Simulation summary

When Hf2Te (space group C2/m) is calculated with PBEsol, the heat of formation is -0.5 eV per atom.
We ran r2SCAN+rVV10 with independent particles and HSE06's gap on chalcostibite copper antimony disulphide (gap: HSE06, wavelength: 589, thickness: 500) and found that its spread in the absorption edge across light polarizations is 0.09 eV, its absorption coefficient at 589 nm is 7.42 per μm, its theoretical maximum solar cell efficiency for a film 500 nm thick is 26.4 % and its ion-clamped dielectric constant within the independent-particle approximation (IPA) is 11.21.
When tetragonal Pt₅ZnGe (space group #123) is calculated with r2SCAN, the incompressibility is 215 GPa.
We ran Boltzmann equation in r2SCAN on rhombohedral bismuth scandium oxide (space group #161) and found that its r2SCAN BTE coherent share of κ_lat at 300 K is 14.79 %, its ratio of the largest to the smallest principal lattice thermal conductivity at 300 K calculated with r2SCAN is 1.04, its smallest principal value of the lattice thermal conductivity tensor at 300 K calculated with the r²SCAN functional is 3.35 W/(m K), its mode-averaged phonon linewidth normalized by frequency at 300 K with the r2SCAN meta-GGA is 4.5 % and its direction-averaged lattice contribution to the thermal conductivity at 300 K from Boltzmann transport theory at the r2SCAN level is 3.39 W/(m K).
When BaHf(BO3)2 (space group R-3) is calculated with r2SCAN, the atomic volume is 13 Å3/atom. In experiments on BaHf(BO3)2 (R3c), the volume is 13.00 Å³/atom (295 K, diffraction).
When hexagonal Ba₂RhZn (space group #194) is calculated with vdW-DF3-opt2, the density ρ is 5.23 g/cm3, the energy relative to the most stable decomposition products is -42 meV atom⁻¹ and the density of states at the Fermi level is 1.17 per eV per atom.
We ran r2SCAN on a (0001)-oriented rhombohedral Ho₆BiO₁₂ surface (space group #148) and found that its workfunction is 6.3 eV.
When orthorhombic LiBa₃Ti₅Ta₃O₂₁ (space group #36) is calculated with LDA, the total magnetic moment per atom is 0.0 Bohr magnetons per atom.
When tetragonal Y₄ThN₅ (space group #139) is calculated with r2SCAN, the heat of formation is -1.9 eV per atom.
We ran r2SCAN on the (311) surface of AlTa4Te8 (space group F-43m) and found that its surface energy σ is 0.4 J/m2.
We ran HSE06 on monoclinic Mg₂Ge₂As₃P (space group #5) and found that its heat of formation is -0.3 eV per atom.
When hexagonal IrAl₃ (space group #194) is calculated with PBEsol, the heat of formation is -0.6 eV per atom.
When cubic HfNb₃C₄ (space group #221) is calculated with r2SCAN, the density ρ is 9.09 g/cm3, the energy relative to the most stable decomposition products is 13 meV atom⁻¹, the cohesive energy Ec is 7.76 eV per atom and the density of states at the Fermi level is 0.31 per eV per atom.
We ran r2SCAN, with independent particles on orthorhombic YSc₄S₆ (space group #63) and found that its optical constant k of the film at 193 nm is 1.71, its refractive index n of the film at 193 nm is 2.22 and its absorber thickness for OD = 3 at λ = 193 nm is 61 nm.
When Cu2AsS4 (space group I-42m) is calculated with r2SCAN+rVV10, the density ρ is 4.03 g/cm3, the energy relative to the most stable decomposition products is 74 meV atom⁻¹, the cohesive energy Ec is 3.57 eV per atom and the density of states at the Fermi level is 0.80 per eV per atom.
We ran r2SCAN on a (112)-oriented tetragonal Fe₅Ga₂Si surface (space group #139) and found that its workfunction is 4.3 eV.
We ran r2SCAN+U on Zn3MnFe8O16 (space group R3m) and found that its max. atomic moment is 4.02 μB, its spontaneous magnetization is 0.00 T and its ferromagnetic stabilization energy relative to the lowest competing magnetic order is -65 meV per magnetic atom.
We ran r2SCAN+U on orthorhombic Co₃P₆O₂₀ (space group #20) and found that its atomic volume is 14 Å3/atom.
We ran HSE06 on orthorhombic SrPtO₃ (space group #63) and found that its heat of formation is -1.5 eV per atom.
We ran r2SCAN with independent particles and HSE06's gap, at 589 nm on Ga2S5 (space group C2/m) and found that its birefringence at 589 nm (if below the direct band gap) is 1.292 and its sub-direct-gap refractive index n(589 nm) is 3.19.
We ran G₀W₀@r2SCAN on tetragonal Mg₂ZrSn (space group #129) (start: r²SCAN) and found that its G0W0 electron lifetime at 2 eV is 5.52 fs, its electron inelastic mean free path λ at 2 eV in the G0W0 approximation is 2.8 nm, its G0W0 quasiparticle lifetime of holes 2 eV below the Fermi level is 4.7 fs, its G0W0 hole inelastic mean free path at 2 eV is 2.5 nm and its electron inelastic mean free path λ at 5 eV in the G0W0 approximation is 0.9 nm.
We ran r2SCAN+rVV10 on tetragonal Sc₂Mg₃ (space group #139) and found that its density ρ is 2.35 g/cm3, its energy relative to the most stable decomposition products is 10 meV atom⁻¹, its cohesive energy Ec is 2.80 eV per atom and its density of states at the Fermi level is 0.72 per eV per atom.
We ran r2SCAN on CaZnGe (space group P63/mmc) and found that its density ρ is 4.57 g/cm3, its energy relative to the most stable decomposition products is -71 meV atom⁻¹, its cohesive energy Ec is 3.10 eV per atom and its density of states at the Fermi level is 0.09 per eV per atom.
When cubic ScRu₂Al (space group #225) is calculated with r2SCAN, the heat of formation is -0.6 eV per atom.